Computed values

r2SCAN+D3(BJ)-ATM predicts that a neutral vacancy on the silicon sublattice (8-fold site) in CaZn4Si3 in P4/mmm (32-atom cell) has a D(E) averaged from about 0.4 eV below to about 0.4 eV above E_F of 0.201 states/eV per atom. r2SCAN+SOC gives tantalum-site scandium in TaMoN in P4/nmm (1 in 8) a D(E) averaged from about 0.4 eV below to about 0.4 eV above E_F of 0.251 states/eV per atom. optB88-vdW predicts that the neutral calcium self-interstitial in CaLa3Te4 in Cmmm (32-atom cell) has a D(E) averaged from about 0.4 eV below to about 0.4 eV above E_F of 0.542 states/eV per atom. HSE gives arsenic-site germanium in BaTaRuAs2 in I-4m2 (1 in 10) a D(E) averaged from about 0.4 eV below to about 0.4 eV above E_F of 0.337 states/eV per atom. HLE17 gives a neutral Y-on-Sr antisite in SrYGa in P4/nmm (24-atom cell) a D(E) averaged from about 0.4 eV below to about 0.4 eV above E_F of 0.671 states/eV per atom. WC gives RhPd3Te6 in R3 a D(E) averaged from about 0.4 eV below to about 0.4 eV above E_F of 0.547 states/eV per atom. r²SCAN gives titanium-site tantalum (next to 8 Ir and 4 Ti) in Ti5MnIr6 in P2/m (1 in 10) (remark: not the ground state) a D(E) averaged from about 0.4 eV below to about 0.4 eV above E_F of 0.625 states/eV per atom, a spin polarization near the Fermi level of -6.90 %, a net spin magnetic moment per cell of 8.69 μ_B and a largest single-site spin moment (m_max) of 3.978 μ_B. r²SCAN gives a neutral cobalt antisite on the nickel site (next to 4 Co and 8 Ni) in CoNi6Cu in P4/mmm (32-atom cell) a D(E) averaged from about 0.4 eV below to about 0.4 eV above E_F of 0.971 states/eV per atom, a spin polarization near the Fermi level of -69.91 %, a net spin magnetic moment per cell of 24.62 μ_B and a largest single-site spin moment (m_max) of 2.039 μ_B. GGA-PBEsol gives antimony-site arsenic (4-fold site) in Y2Ni4GeSb3 in P-4m2 (1 in 12) a D(E) averaged from about 0.4 eV below to about 0.4 eV above E_F of 0.474 states/eV per atom. r2SCAN+SOC gives a neutral vacancy on the nitrogen sublattice (site 2 of 2) in Sc4InN3 in P6_3/mmc (48-atom cell) a D(E) averaged from about 0.4 eV below to about 0.4 eV above E_F of 0.295 states/eV per atom. r²SCAN predicts that palladium-site tin in Pd2In3 in P-3m1 (8.33% Sn) has a D(E) averaged from about 0.4 eV below to about 0.4 eV above E_F of 0.239 states/eV per atom. In experiments on Ni3Al (Pm-3m), the ordered moment is 0.075 μB (cubic Cu3Au type (L1_2), for Ni, magnetisation). HSEsol predicts that gamma′-Ni3Al has a D(E) averaged from about 0.4 eV below to about 0.4 eV above E_F of 0.246 states/eV per atom, a spin polarization near the Fermi level of -5.62 % and a largest single-site spin moment (m_max) of 0.501 μ_B. rev-vdW-DF2 predicts that a neutral hydrogen interstitial in La2TiIr3Si4 in P-4m2 (30-atom cell) has a D(E) averaged from about 0.4 eV below to about 0.4 eV above E_F of 0.621 states/eV per atom. HSEsol predicts that AuCuSn2 in P-3m1 has a D(E) averaged from about 0.4 eV below to about 0.4 eV above E_F of 0.276 states/eV per atom. HSE predicts that Pd3Tl2Se2 in R-3m has a D(E) averaged from about 0.4 eV below to about 0.4 eV above E_F of 0.408 states/eV per atom. HSE06+D3(BJ) predicts that selenium-site oxygen (site 3 of 4) in TaSe2 in P-6m2 (3.12% O) (remark: doubtful: the cells may differ in a second way, such as a distortion that only some of them made, so their differences needn't come from the stated change) has a D(E) averaged from about 0.4 eV below to about 0.4 eV above E_F of 0.484 states/eV per atom. r²SCAN predicts that the neutral carbon self-interstitial in TaNbC2 in P-6m2 (32-atom cell) has a D(E) averaged from about 0.4 eV below to about 0.4 eV above E_F of 0.335 states/eV per atom. optB88-vdW predicts that TiCrP in P-62m has a D(E) averaged from about 0.4 eV below to about 0.4 eV above E_F of 0.648 states/eV per atom. r2SCAN+SOC predicts that rhodium-site palladium in ScRh2CoC in P4/mmm (1 in 12) has a D(E) averaged from about 0.4 eV below to about 0.4 eV above E_F of 0.397 states/eV per atom. HSEsol gives barium-site zirconium (14-fold site) in Ba2Mg3Si4 in P-1 (1 in 8) a D(E) averaged from about 0.4 eV below to about 0.4 eV above E_F of 0.274 states/eV per atom. TASK predicts that BaPdMnGa in Cm has a D(E) averaged from about 0.4 eV below to about 0.4 eV above E_F of 0.391 states/eV per atom, a spin polarization near the Fermi level of 19.77 % and a largest single-site spin moment (m_max) of 4.213 μ_B. GGA-PBEsol gives bismuth-site tin in Au7Bi in Fm-3m (1 in 4) a D(E) averaged from about 0.4 eV below to about 0.4 eV above E_F of 0.342 states/eV per atom. HSE predicts that rhodium-site ruthenium in RhCu2In in P4/mmm (1 in 8) has a D(E) averaged from about 0.4 eV below to about 0.4 eV above E_F of 0.211 states/eV per atom. optB88-vdW gives a neutral vanadium antisite on the tantalum site in TaVSi in P-62m (27-atom cell) a D(E) averaged from about 0.4 eV below to about 0.4 eV above E_F of 0.863 states/eV per atom, a spin polarization near the Fermi level of -9.74 %, a net spin magnetic moment per cell of 7.025 μ_B and a largest single-site spin moment (m_max) of 0.732 μ_B. GGA-PBEsol gives Ta2IrAl3 in P6_3/mmc a D(E) averaged from about 0.4 eV below to about 0.4 eV above E_F of 0.539 states/eV per atom. r²SCAN predicts that manganese-site titanium (6-fold site) in Mn5NiS8 in I-4m2 (1 in 10) has a D(E) averaged from about 0.4 eV below to about 0.4 eV above E_F of 0.486 states/eV per atom, a spin polarization near the Fermi level of 14.45 %, a net spin magnetic moment per cell of 10.74 μ_B and a largest single-site spin moment (m_max) of 3.888 μ_B. MS1 gives TiCrC in R3m a D(E) averaged from about 0.4 eV below to about 0.4 eV above E_F of 0.826 states/eV per atom. DFT-LDA gives a neutral vacancy on the oxygen sublattice (next to 4 Cu) in Cu5ZnO8 in F-43m (28-atom cell) a D(E) averaged from about 0.4 eV below to about 0.4 eV above E_F of 0.875 states/eV per atom, a net spin magnetic moment per cell of 0.001 μ_B and a largest single-site spin moment (m_max) of 0.001 μ_B. HSE predicts that a neutral Nb-on-Mo antisite (next to 6 Nb and 2 Ti) in TiNb5Mo6 in Immm (24-atom cell) has a D(E) averaged from about 0.4 eV below to about 0.4 eV above E_F of 0.780 states/eV per atom. GGA-PBEsol predicts that iron-site aluminum (next to 8 Fe) in Fe6Co2PtNi in P4mm (3.33% Al) has a D(E) averaged from about 0.4 eV below to about 0.4 eV above E_F of 0.887 states/eV per atom, a spin polarization near the Fermi level of -48.69 %, a net spin magnetic moment per cell of 98.76 μ_B and a largest single-site spin moment (m_max) of 2.883 μ_B. r2SCAN+SOC gives a neutral vacancy on the rhodium sublattice in V6RhGa in Pm-3 (32-atom cell) a D(E) averaged from about 0.4 eV below to about 0.4 eV above E_F of 1.104 states/eV per atom. optPBE-vdW predicts that gallium-site zinc (next to 2 N) in Ga4NAs3 in Amm2 (1 in 16) has a D(E) averaged from about 0.4 eV below to about 0.4 eV above E_F of 0.175 states/eV per atom.